Within r²SCAN, Ta2MoRe (Fm-3m) is found to have a calculated band-gap energy of 0.0 eV. Within DD-RSH-CAM with spin-orbit coupling, ordered ZnTe0.2Se0.8 (I-4m2) is found to have a calculated band-gap energy of 2.4 eV. LiSiB (P63mc) was studied in HSE, where its calculated band-gap energy equals 1.3 eV. Within r²SCAN, LiSrCaGe3 (Fmmm) is found to have a calculated band-gap energy of 0.0 eV. Within HSE, theta-Al2O3 (C2/m) is found to have a calculated band-gap energy of 6.6 eV. When Al2O3 (C2/m) is measured, the band gap is 7.4 eV (θ). Within GW (G0W0@HSE06), ordered MgTe0.5Se0.5 (R3m) is found to have a calculated band-gap energy of 3.6 eV. Within HSE, SnGeO4 (P-421m) is found to have a calculated band-gap energy of 3.0 eV. Within HSE, YScO3 (Ibca) is found to have a calculated band-gap energy of 5.6 eV. In the lab, YScO3 (amorphous) shows a band gap of 6.0 eV (film). Within r²SCAN, β-GaO(OH) (Pmn21) is found to have a calculated band-gap energy of 4.1 eV. In the lab, GaO(OH) (α, orthorhombic, Pnma) shows an optical gap of 5.27 eV (direct allowed, sol-gel film on quartz annealed at 300 C, UV-VIS absorption). Within DD-r²SCANH with spin-orbit coupling, ZnC5PO3NH6Cl2 (P21/c) is found to have a calculated band-gap energy of 6.3 eV. Within HSE, CaZn2N2 (P-3m1) is found to have a calculated band-gap energy of 1.9 eV. Experiment gives CaZn2N2 (P-3m1) a band gap of 1.9 eV (crystalline CaZn2N2, powder, 300 K, optical absorption). Within r²SCANh, ZnTe is found to have a calculated band-gap energy of 2.3 eV. In the lab, it shows a band gap of 2.26 eV (bulk). Within G0W0@HSE06 with spin-orbit coupling, spinel ZnGa2O4 (Fd-3m) (start: HSE06) is found to have a calculated band-gap energy of 5.5 eV. 2H delafossite AgAlO2 was studied in HSE, where its calculated band-gap energy equals 2.9 eV. Experiment gives AgAlO2 (orthorhombic β, Pna21) a band gap of 2.95 eV. Within HSE, Ag2CdSnTe3S (P1) is found to have a calculated band-gap energy of 0.9 eV. YNi2In (Pmma) was studied in revTPSS, where its calculated band-gap energy equals 0.0 eV. Within HSE, F (Cmce) is found to have a calculated band-gap energy of 6.2 eV. Ba4Sn3O10 (Cmce) was studied in r²SCANh, where its calculated band-gap energy equals 4.6 eV. Within HSE, Sc2CuS (Cmcm) is found to have a calculated band-gap energy of 0.0 eV. LiSrAsO4 (P61) was studied in HSE, where its calculated band-gap energy equals 6.1 eV. Within r²SCAN, Sr7Hf(BO3)6 (R-3) (non-spin-polarized) is found to have a calculated band-gap energy of 5.0 eV. Within HSE, orthorhombic inverse perovskite Sr3SiO is found to have a calculated band-gap energy of 0.7 eV. Experiment gives Sr3SiO (Pnma) a band gap of 0.84 eV (powder, diffuse reflectance). Within HSE, HgPdTeO6 (P-31c) is found to have a calculated band-gap energy of 2.9 eV. Within r²SCAN, L21 Co2FeAl is found to have a calculated band-gap energy of 0.0 eV.